{"formula": "MgCdZn2O4", "sg": "#6", "xc": "HSE06@PBE", "calculated maximum gap around the Fermi energy [eV]": 2.423, "calculated occupied-unoccupied gap [eV]": 2.423}
{"formula": "gallium mononitride", "xc": "DFT-HSE06", "calculated maximum gap around the Fermi energy [eV]": 3.211, "calculated occupied-unoccupied gap [eV]": 3.211, "observed": "band gap = 3.44 eV (direct)"}
{"formula": "V2CdCl6", "sg": "C2/m", "case": "Cr substituting for V, 1 in 6", "xc": "DD-r²SCANH", "remark": "not the ground state; doubtful", "calculated maximum gap around the Fermi energy [eV]": 3.821}
{"formula": "Sc3Al3WO12", "sg": "#146", "case": "point defect O_i^{0}, 38-atom supercell", "xc": "DFT-HSE06", "calculated maximum gap around the Fermi energy [eV]": 1.982, "calculated occupied-unoccupied gap [eV]": 0.227, "total spin moment per cell [μB]": 2, "largest local magnetic moment (spin contribution) [μB]": 0.760}
{"formula": "YPb2SbO6", "sg": "#12", "xc": "DFT-HSE06", "calculated maximum gap around the Fermi energy [eV]": 3.359, "calculated occupied-unoccupied gap [eV]": 3.359}
{"formula": "Ga3Al5N8", "sg": "#6", "case": "point defect Mg_Al (site 3 of 4), 1 of 10 replaced", "xc": "DFT-PBEsol", "remark": "doubtful: the moment doesn't fit the electron count, so bands are partly filled on this k-mesh", "calculated maximum gap around the Fermi energy [eV]": 3.038, "calculated occupied-unoccupied gap [eV]": 0.000}
{"formula": "Ga4PAs2Sb", "sg": "#38", "case": "point defect V_Sb^{0}, 32-atom supercell", "xc": "DFT-HSE06", "calculated maximum gap around the Fermi energy [eV]": 0.578, "calculated occupied-unoccupied gap [eV]": 0.000}
{"formula": "Mg2Pb5S7", "sg": "#12", "xc": "DFT-r2SCAN", "calculated maximum gap around the Fermi energy [eV]": 0.400, "calculated occupied-unoccupied gap [eV]": 0.400}
{"formula": "ScSb3Se6", "sg": "#8", "case": "point defect V_Sb^{0} (site 1 of 3), 30-atom supercell", "xc": "r²SCAN0", "calculated maximum gap around the Fermi energy [eV]": 0.748}
{"formula": "ScAlTiO5", "sg": "#36", "case": "point defect F_O (site 4 of 5), 1 of 30 replaced", "xc": "DFT-r2SCAN", "calculated maximum gap around the Fermi energy [eV]": 3.327, "calculated occupied-unoccupied gap [eV]": 0.369}
{"formula": "Cu3Nb2O8", "sg": "P-1", "xc": "BEEF-vdW", "remark": "not the ground state", "calculated maximum gap around the Fermi energy [eV]": 1.398, "calculated occupied-unoccupied gap [eV]": 0.000, "observed": "Cu3Nb2O8 (P-1): band gap = 2.5 eV (film, 145 nm, 295 K, UV-vis absorption edge)"}
{"formula": "La2Se2HF", "sg": "P-6m2", "case": "Sc substituting for La (next to 3 H), 1 in 8", "xc": "PBE0", "calculated maximum gap around the Fermi energy [eV]": 2.995, "calculated occupied-unoccupied gap [eV]": 2.995}
{"formula": "Ga2AsSb", "sg": "#1", "case": "point defect P_Sb (site 3 of 4), 1 of 8 replaced", "xc": "MS0", "calculated maximum gap around the Fermi energy [eV]": 0.262, "calculated occupied-unoccupied gap [eV]": 0.262, "observed": "undoped GaAs0.5Sb0.5 (alloy, F-43m): band gap = 0.81 eV"}
{"formula": "Rb4CdZnSn2", "sg": "C2/m", "case": "In substituting for Zn, 1 in 4", "xc": "r²SCAN+D3(BJ)-ATM", "calculated maximum gap around the Fermi energy [eV]": 0.243, "calculated occupied-unoccupied gap [eV]": 0.000}
{"formula": "Ga4Al4TeSe7", "sg": "#156", "case": "point defect V_Ga^{0} (site 4 of 4), 48-atom supercell", "xc": "r²SCAN+D3(BJ)", "calculated maximum gap around the Fermi energy [eV]": 0.748, "calculated occupied-unoccupied gap [eV]": 0.000}
{"formula": "ZnTe", "sg": "P6422", "xc": "DFT (LDA)", "calculated maximum gap around the Fermi energy [eV]": 0.238, "calculated occupied-unoccupied gap [eV]": 0.238, "observed": "ZnTe (F-43m): band gap = 2.2 eV (approximate)"}
{"formula": "InGa2P3", "sg": "#156", "case": "point defect H_i^{0}, 36-atom supercell", "xc": "DFT-PBEsol", "remark": "doubtful", "calculated maximum gap around the Fermi energy [eV]": 0.605}
{"formula": "coesite (silicon(IV) oxide)", "case": "point defect Re_Si (site 2 of 2), 1 of 8 replaced", "xc": "DFT-HSE06", "calculated maximum gap around the Fermi energy [eV]": 3.005, "calculated occupied-unoccupied gap [eV]": 2.496, "total spin moment per cell [μB]": 1, "observed": "undoped SiO2 (phase not stated): band gap = 9.0 eV (300 K)"}
{"formula": "Mg2GeO4", "sg": "Fd-3m", "case": "P substituting for Ge, 1 in 8", "xc": "DFT-r2SCAN", "calculated maximum gap around the Fermi energy [eV]": 4.017, "calculated occupied-unoccupied gap [eV]": 0.000, "observed": "Mg2GeO4 (spinel, Fd-3m): optical gap = 5.1 eV (film, spectroscopic ellipsometry)"}
{"formula": "In4TeSe2S", "sg": "#6", "xc": "HSE06+D3(BJ)", "calculated maximum gap around the Fermi energy [eV]": 1.019, "calculated occupied-unoccupied gap [eV]": 1.019}
{"formula": "Cd5S3Se2", "sg": "#5", "case": "point defect Se_S^{0} (site 1 of 2), 30-atom supercell", "xc": "RS-DDH", "calculated maximum gap around the Fermi energy [eV]": 1.935, "calculated occupied-unoccupied gap [eV]": 1.935}
{"formula": "Ga3PAs2", "sg": "#21", "xc": "DFT (LDA)", "calculated maximum gap around the Fermi energy [eV]": 0.735, "calculated occupied-unoccupied gap [eV]": 0.735}
{"formula": "aluminum(III) oxide", "sg": "#8", "case": "point defect V_O^{0} (3-fold site), 30-atom supercell", "xc": "GW (G₀W₀@r²SCAN)", "calculated maximum gap around the Fermi energy [eV]": 6.617, "calculated occupied-unoccupied gap [eV]": 6.617, "observed": "undoped Al2O3 (phase not stated): band gap = 8.7 eV"}
{"formula": "NaZr2TiF11", "sg": "#12", "case": "point defect V_F^{0} (site 2 of 5), 30-atom supercell", "xc": "DFT-HSE06", "calculated maximum gap around the Fermi energy [eV]": 5.770, "calculated occupied-unoccupied gap [eV]": 1.011, "total spin moment per cell [μB]": 3, "largest local magnetic moment (spin contribution) [μB]": 1.476}